With band alignment in G0W0 (on r2SCAN's bands), we obtain for the (0001) surface of PbBiReO7 (R-3) an IP (G0W0) of 9.59 eV and a G0W0 electron affinity of the most stable surface of 6.67 eV.
Calculations on Na2ZnCl4 (Fd-3m) with r2SCAN+rVV10 yield a magnetic moment of 0.00 μB/atom.
With r2SCAN meta-GGA, we obtain for a (001)-oriented surface of Sr3Pd2As2 (C2/m) a work function Φ of 2.55 eV.
With r2SCAN meta-GGA, we obtain for CaIn (Pm-3m) a magnetic moment of 0.00 μB/atom.
With r2SCAN meta-GGA, we obtain for PbCdF4 (P4/mmm) a ρ of 7.30 g/cm^3, a signed distance to the hull of all other phases (positive above) of 21 meV atom⁻¹ and a cohesive energy of 3.74 eV atom⁻¹.
With r2SCAN meta-GGA, we obtain for Y2Re2Al (Cmce) a magnetic moment of 0.00 μB/atom.
Calculations on InOF (Fddd) with r2SCAN meta-GGA yield a ρ of 6.27 g/cm^3 and a cohesive energy of 4.28 eV atom⁻¹. In the lab, it shows a density of 6.6 g/cm³.
Calculations on NaBaPO4 (P3m1) with r2SCAN meta-GGA yield a magnetic moment of 0.00 μB/atom.
Calculations on NaBa2VO5 (Pnma) with r2SCAN meta-GGA yield a ρ of 4.59 g/cm^3, a signed distance to the hull of all other phases (positive above) of 44 meV atom⁻¹ and a cohesive energy of 5.45 eV atom⁻¹.
Calculations on Na5Lu6AuS12 (C2) with HSE06 hybrid DFT yield an atomic volume of 22.5 Å³ per atom.
With r2SCAN meta-GGA, we obtain for AcRuGe2 (Cmcm) an atomic volume of 21.9 Å³ per atom.
Calculations on SrPb(BO3)2 (R-3) with HSE06 hybrid DFT yield a calculated energy gap of 3.66 eV.
With r2SCAN+rVV10, we obtain for PbZn2TiO6 (R3) a heat of formation of -1.96 eV atom⁻¹.
Calculations on Zr2Ni2SnSb (P-4m2) with r2SCAN meta-GGA yield a heat of formation of -0.74 eV atom⁻¹.
Calculations on CaMg2N2 (P-3m1) with r2SCAN meta-GGA yield a magnetic moment of 0.00 μB/atom.
With DFT (PBE), we obtain for AuBe (Pm-3m) a heat of formation of -0.12 eV atom⁻¹.
With r2SCAN meta-GGA, we obtain for Ti2BCl2 (R-3m) an atomic volume of 16.8 Å³ per atom.
With r2SCAN+rVV10, we obtain for CrICl (Pmmn) a magnetic moment of 0.00 μB/atom.
Calculations on phosphorus-doped ZnTe with a dopant concentration of 10^19.3 cm⁻³, grown at 650 °C and anion share 0.4 with VASP (PBEsol) (remark: an upper limit) yield a log₁₀ of the charge carried by compensating defects in e per cm³ of 12.
With PET-MAD, on a structure that it relaxed and DFT didn't, we obtain for a (110)-oriented surface of MgPt2Zn (P4/mmm) a ΔE_ads of C* (MLFF energy, MLFF-optimised geometry) of 2.29 eV, an adsorption energy E_ads of CH3 (structure optimized and energy computed with a machine-learning interatomic potential) of 0.45 eV and a ΔE_ads(C) − ΔE_ads(CH3) (MLIP energies, MLIP-relaxed geometry) of 1.83 eV.
With DFT (PBE), we obtain for the (110) surface of Cu2ZrGa (Fm-3m) a work function Φ of 4.28 eV.
Calculations on Hf2Sb (C2/m) with r2SCAN+rVV10 yield a heat of formation of -0.43 eV atom⁻¹.
Calculations on chalcopyrite CdSiAs2 with HSE06+D3 yield a calculated energy gap of 1.69 eV. When it is measured, the band gap is 1.6 eV.
With VASP (PBEsol), we obtain for sodium-doped SnSe with a dopant concentration of 10^19.3 cm⁻³, grown at 490 °C and anion share 1 (remark: in holes, at the solubility limit) a log10 of the doping limit in cm⁻³ of 20.63.
Calculations on a (110)-oriented surface of AlSb with DD-RSH-CAM, with the vacuum from r2SCAN+rVV10 yield an ionization energy (IE) calculated with the DD-RSH-CAM hybrid functional of 5.22 eV and an E_vac − E_CBM (DD-RSH-CAM) of 3.42 eV. As measured, it has an ionisation energy of 5.22 eV ((110) face) and an electron affinity of 3.65 eV (single crystal, (110) face, photoelectric threshold minus gap).
With DFT (PBE), we obtain for fluorite-type LaH2 (Fm-3m) a magnetic moment of 0.00 μB/atom.
With DFT (PBE), we obtain for ScNbN2 (P63/mmc) a heat of formation of -1.64 eV atom⁻¹.
Calculations on a film of Ga14In22N36 with cadmium impurities (thickness = 700 nm, host doping = 1 × 10¹⁷/cm³) with drift-diffusion with HSE06 capture coefficients and PBE+U band edges corrected to HSE06 yield a solar-to-electric conversion efficiency of 24.0 %.
With r2SCAN meta-GGA, we obtain for LiCaSb (Pnma) a magnetic moment of 0.00 μB/atom.
Calculations on a (112)-oriented surface of ThRu2SiC (Cmcm) with RPBE yield an Ead of H using RPBE of -0.75 eV, a CH3 adsorption energy (RPBE) of 0.45 eV and a RPBE adsorption energy difference ΔE_H − ΔE_CH3 of -1.20 eV.
With r2SCAN+rVV10, we obtain for Ba3In2N2 (Cmcm) a calculated energy gap of 0.00 eV.
Calculations on BaBe4O5 (C2/m) with r2SCAN meta-GGA yield a calculated Eg^dir of 5.55 eV.